Computed values

Calculations on a neutral Ti vacancy (next to 12 Fe, 3 Pt and 1 Ti) in Ti3Fe8Pt (P3m1) (36-atom cell) with r²SCAN+rVV10 (remark: doubtful) yield an average DOS within approximately ±0.4 eV of the Fermi level of 0.682 states/eV per atom, a spin polarization near the Fermi level of -36.28 %, a net spin magnetisation per cell of 49.98 μ_B and a maximum local spin moment of 2.720 μ_B. Calculations on substitutional Ge on the Mo site (Ge_{Mo}) (6-fold site) in tetragonal Mo3B2 (P4/mbm) (Ge doping level: 8.33%) with r²SCAN+SOC yield an average DOS within approximately ±0.4 eV of the Fermi level of 0.477 states/eV per atom. Calculations on the (001) face of α-elemental tantalum (film thickness 14.8 Å) with WC yield an average DOS within approximately ±0.2 eV of the Fermi level of 0.997 states/eV per atom. Calculations on a neutral N vacancy (V_{N}) (site 1 of 4) in monoclinic ordered Sn1.5Si1.5N4 (C2) (calculated in a cell of 28 atoms) with r²SCAN0 (remark: doubtful) yield a computed largest energy gap near the Fermi level of 1.858 eV. Calculations on tetragonal Fe2Ba2OSe2F2 (I4/mmm) with optPBE-vdW yield an average DOS within approximately ±0.4 eV of the Fermi level of 0.424 states/eV per atom, a spin polarization near the Fermi level of -38.22 % and a maximum local spin moment of 3.410 μ_B. Calculations on an ultrathin sheet of monoclinic Al2Se5 (C2/m) (2 monolayers) with r²SCAN+D3(BJ) yield a direction-averaged hole mass mh (harmonic mean) of 0.751 m_0. With PBEsol, we obtain for substitutional S on the As site (S_{As}) in tetragonal ordered In0.75Al0.25As (I-42m) (1 in every 16 substituted) a substitution energy of -0.10 eV. With PBEsol, we obtain for the (11-20) face of trigonal InCr2Cl6 (P-31m) (film thickness 6.2 Å) a maximum local spin moment of 3.039 μ_B. Calculations on the (11-20) face of trigonal SnPb2SeTe2 (P3m1) (film thickness 4.4 Å) with HSE06 yield an ionization energy of 5.07 eV. With HSE06+D3(BJ), we obtain for Cu substituting for Ni in O1-NiO2 (P-3m1) (1 in 9) a computed energy of the lowest unoccupied state relative to the highest occupied state of 0.000 eV, a net spin magnetisation per cell of 1 μ_B and a maximum local spin moment of 0.685 μ_B. With LDA, we obtain for a (110) film of ScIrGa2 (about 8 Å thick (on the ordered crystal's own axes), with Y for the outermost Sc) an average DOS within approximately ±0.2 eV of the Fermi level of 0.567 states/eV per atom. Calculations on the (10-10) face of hexagonal AuPd2Y3Mg3 (P-62m) (film thickness 6.4 Å) with mBEEF yield a computed band gap Eg of 0.00 eV. Calculations on the (010) face of monoclinic ordered Cd0.25Zn0.75S0.75Se0.25 (Cm) (film thickness 9.8 Å) with LDA yield an ionization energy of 6.21 eV. Calculations on a neutral S interstitial in Pb4SnS4Se (Cm) (30-atom cell, from the pure elements) with r2SCAN yield an E_f of 1.30 eV. Calculations on a (100)-oriented film of In5Hf2 (approx. thickness 10 Å, Zn instead of the outermost In) with HSE12 yield a work function φ of 3.88 eV. Calculations on Ni substituting for Zn (14-fold site) in Pd4Zn2GaSn (P4/mmm) (1 in 8) with r2SCAN yield a substitution energy of 0.48 eV. With SOGGA, we obtain for monoclinic Sn3ZnPd4La4 (Pm) (remark: doubtful: it includes the strain energy of another functional's geometry) an E_f of -0.85 eV atom⁻¹. Calculations on Ag substituting for Zn (site 4 of 4) in MgZn2O3 (P3m1) (1 in 16) with r²SCAN+rVV10 yield a computed largest energy gap near the Fermi level of 1.222 eV and a computed energy of the lowest unoccupied state relative to the highest occupied state of 0.000 eV. In the lab, MgZn2O3 (alloy, P63mc) shows a band gap of 3.99 eV (film, optical transmission). With r2SCAN, we obtain for a (110)-oriented film of Ni2PtCo2 (~7 Å thick, indexed on the ordered crystal's axes, outermost Pt replaced by Mn) a work function φ of 4.40 eV. With r2SCAN, we obtain for substitutional Cu on the Mg site (Cu_{Mg}) in tetragonal ordered Mg0.5Zn0.5S (P-4m2) (1 in every 8 substituted) a net spin magnetisation per cell of 1 μ_B and a maximum local spin moment of 0.394 μ_B. With HSE06, we obtain for a neutral Pt vacancy (site 3 of 3) in Sr2Pt4Al3Si (C222) (30-atom cell, from the pure elements) (remark: doubtful: it includes the strain energy of another functional's geometry) an E_f of 3.31 eV. Calculations on Zn substituting for Au in delta-AuSn (P63/mmc) (1 in 16) with HSE06 yield an average DOS within approximately ±0.4 eV of the Fermi level of 0.290 states/eV per atom. With PBEsol, we obtain for a (001)-oriented film of Pb8Te (roughly 10 angstroms thick) a lattice constant a of 10.37 angstrom, a nearest-neighbor distance averaged over all atoms of 3.303 angstrom and a thickness between the outermost atoms of 7.494 angstrom. Calculations on a neutral Ir-on-Fe antisite (Ir_{Fe}) (next to 4 Fe and 4 Ir) in cubic IrFe2Ti (F-43m) (supercell size: 32 atoms, reference: pure elements) with PBEsol yield an E_f of 0.69 eV. Calculations on the (0001) surface of Fe4CoGa2 (R-3m) (11.6 Å film) with HSE06 yield a magnetic moment per atom of 1.84 μB per atom. Calculations on CaY2Pd (P4/mmm) with PBEsol (remark: without LO-TO splitting) yield a highest Γ-point phonon frequency of 156 cm^-1. Calculations on Sr2NiCuP2 (P-6m2) with PBEsol yield an average DOS within approximately ±0.2 eV of the Fermi level of 0.394 states/eV per atom, a Voigt–Reuss–Hill shear modulus of 48.51 GPa, an E_Hill of 121.3 GPa, a stiffness matrix element C11 of 169.9 GPa, a stiffness matrix element C12 of 62.73 GPa and a stiffness matrix element C13 of 39.45 GPa. With HSE06, we obtain for the (110) face of cubic ZnAuPdSc (F-43m) (film thickness 6.8 Å) a computed band gap Eg of 0.00 eV. Calculations on Y substituting for Ti in Heusler TiCo2Al (Fm-3m) (1 in 8) with r2SCAN yield a lattice constant a of 5.848 angstrom, a mean dopant–neighbour distance over the 8 closest atoms of 2.639 angstrom and a change in cell volume per atom of 2.564 %. With HSE06, we obtain for a (11-20)-oriented film of Nb2Ta2C3 (thickness ≈ 8 Å, indices referred to the ordered cell) a computed band gap Eg of 0.00 eV. Calculations on tetragonal digallium pentatelluride (Ga2Te5) (I4/m) with HSE06 yield a computed largest energy gap near the Fermi level of 1.628 eV and a computed energy of the lowest unoccupied state relative to the highest occupied state of 1.628 eV. Measurements on Ga2Te5 (I4/m) find a smallest direct gap of 1.36 eV (film, optical absorption corrected for scattering). With HSE06, we obtain for NaO (Immm) a computed band gap Eg of 3.93 eV.